Simulation summary

monoclinic V$_{2}$CaO$_{6}$ [C2/m, monoclinic] / vdW-DF2 / volume 15.0 Å^3/atom
rhombohedral AlGaN$_{2}$ [R3m, rhombohedral] / PET-OMAD-S (machine-learned potential) / volume 10.9 Å^3/atom
hexagonal AuSrAs [P6$_{3}$/mmc, hexagonal] / r²SCAN / volume 24.8 Å^3/atom
monoclinic NbTaAsP$_{3}$ [Cm, monoclinic] / MACE-MPA-0 (machine-learned potential) / volume 16.5 Å^3/atom
monoclinic Ir$_{3}$Ni$_{5}$Ta$_{4}$ [C2/m, monoclinic] / HSEsol / volume 13.5 Å^3/atom
orthorhombic MoZr$_{3}$Si$_{2}$Ge$_{2}$ [Pmm2, orthorhombic] / SCAN+rVV10 / volume 17.6 Å^3/atom
trigonal RuLiF$_{6}$ [P312, trigonal], +2% biaxial strain in the (11-20) plane / r2SCAN+D3(BJ) / volume 11.9 Å^3/atom
tetragonal AlInSb$_{2}$ [P-4m2, tetragonal], +1% biaxial strain in the (001) plane / mBEEF / volume 32.4 Å^3/atom
MgBeHg2S4 [I-42m] / HSE06 / volume 21.7 Å^3/atom
Ta7Mo [P4/mmm] / LDA / volume 17.0 Å^3/atom
β-Si3N4 [P63/m], -1% uniaxial strain along [0001] / PBEsol / volume 10.4 Å^3/atom [lab value: unstrained Si3N4 (P63/m): volume 10.39 Å³/atom (200 K, diffraction)]
tetragonal Ru$_{2}$YGeAs [I4mm, tetragonal] / PBEsol / volume 17.2 Å^3/atom
rhombohedral AlYSc$_{2}$O$_{6}$ [R-3, rhombohedral] / PBEsol / volume 11.7 Å^3/atom
CdGdPtGe2 [I-4m2] / HSE06 / volume 19.6 Å^3/atom
Hf3ZrB4 [Cm] / PBEsol / volume 12.8 Å^3/atom
tetragonal Ba$_{4}$Cl$_{3}$FAt$_{4}$ [I-42m, tetragonal] / PET-MAD-S 1.6+D3(BJ) (machine-learned potential) / volume 35.9 Å^3/atom
rhombohedral B$_{2}$NP [R3m, rhombohedral] / r²SCAN / volume 8.8 Å^3/atom
triclinic AlGaMgSeS$_{2}$Te [P1, triclinic], +0.8% biaxial strain in the (001) plane / HSE12 / volume 25.7 Å^3/atom
PdAuSn2 [P-3m1] / LDA / volume 20.4 Å^3/atom
monoclinic Ag$_{2}$Lu$_{2}$Ba$_{2}$SeS$_{5}$ [Cm, monoclinic] / MACE-MPA-0 (machine-learned potential) / volume 24.8 Å^3/atom
monoclinic Sn$_{2}$Au [C2/m, monoclinic] / PBEsol / volume 23.2 Å^3/atom [lab value: Sn2Au (Pbca): volume 23.88 Å³/atom (diffraction)]
trigonal ThMgBr$_{6}$ [P-31m, trigonal] / BEEF-vdW / volume 38.6 Å^3/atom
zinc-blende CdS [F-43m, cubic], -1.5% uniaxial strain along [111] / PBEsol / volume 24.7 Å^3/atom [lab value: unstrained CdS (F-43m): volume 24.81 Å³/atom (diffraction)]
CaLu2AlO [P4/mmm] / SevenNet-0 (machine-learned potential) / volume 20.1 Å^3/atom